First-principles data

Cd2HgSeTe2 (P3m1) (+1.5% biaxial strain in the (0001) plane, other dimensions held) was studied in PBEsol0, where its calculated smallest valence-to-conduction band gap at the same k-point equals 0.928 eV.
Within DFT (LDA), Zn3In2Si3N8 (Pm) (-1.5% uniaxial strain along [100], other dimensions held) is found to have a calculated smallest valence-to-conduction band gap at the same k-point of 0.809 eV.
orthorhombic In$_3$P$_2$As (Pmm2) (-2% (001) biaxial strain) was studied in PBE0, where its calculated smallest valence-to-conduction band gap at the same k-point equals 1.683 eV.
K2NiF4-type Ba$_2$SnO$_4$ (-3.6% (001) biaxial strain) was studied in PBE0@PBE, where its calculated smallest valence-to-conduction band gap at the same k-point equals 5.337 eV.
orthorhombic BN (Fmm2) was studied in GW (G₀W₀@PBE), where its calculated smallest valence-to-conduction band gap at the same k-point equals 6.231 eV. In the lab, BN (hexagonal (h-BN), P63/mmc) shows a smallest direct gap of 6.45 eV (film, doped, 300 K, photocurrent excitation spectroscopy).
Within DFT-r2SCAN, tetragonal GaInAlN$_3$ (P4mm) is found to have a calculated smallest valence-to-conduction band gap at the same k-point of 1.956 eV.
guanajuatite (Bi$_2$Se$_3$) was studied in LDA (VWN), where its calculated smallest valence-to-conduction band gap at the same k-point equals 0.804 eV. When Bi2Se3 (tetradymite, R-3m) is measured, the band gap is 0.27 eV (298 K).
tetragonal ZnSnO$_2$ (P4mm) was studied in PBE+rVV10L, where its calculated smallest valence-to-conduction band gap at the same k-point equals 1.809 eV.
hexagonal Sn$_6$SiO$_8$ (P6$_3$mc) was studied in HSE06@PBE, where its calculated smallest valence-to-conduction band gap at the same k-point equals 2.611 eV.
Within revPBE+SOC, trigonal Mg$_2$Zn$_2$S$_3$Se (P3m1) (+0.8% (10$\bar{1}$0) biaxial strain) is found to have a calculated smallest valence-to-conduction band gap at the same k-point of 2.003 eV.
Within DFT-PBEsol, cubic ZrO$_2$ is found to have a calculated smallest valence-to-conduction band gap at the same k-point of 3.774 eV. In experiments on ZrO2 (monoclinic, P21/c), the smallest direct gap is 5.3 eV (electron energy loss spectroscopy).
monoclinic MnSbSe$_2$I (C2/m) (ferromagnetic (001) sheets with alternating magnetization) was studied in DFT-r2SCAN, where its calculated smallest valence-to-conduction band gap at the same k-point equals 0.990 eV.
An ultrathin sheet of BiSbTe$_3$ was studied in HSE06@PBE, where its calculated smallest valence-to-conduction band gap at the same k-point equals 1.413 eV.
Within PBE0@PBE, Mo4S3Se5 (P3m1) (+1.6% biaxial strain in the (0001) plane, other dimensions held) is found to have a calculated smallest valence-to-conduction band gap at the same k-point of 2.188 eV.
Within GW (G₀W₀@PBEsol), cubic AlB$_3$N$_4$ (P$\bar{4}$3m) (+4.5% strain applied along the [111] axis) is found to have a calculated smallest valence-to-conduction band gap at the same k-point of 4.928 eV.
Within DFT (LDA), B1 PbSe is found to have a calculated smallest valence-to-conduction band gap at the same k-point of 0.198 eV. In the lab, it shows a smallest direct gap of 0.29 eV (rocksalt, 300 K, direct).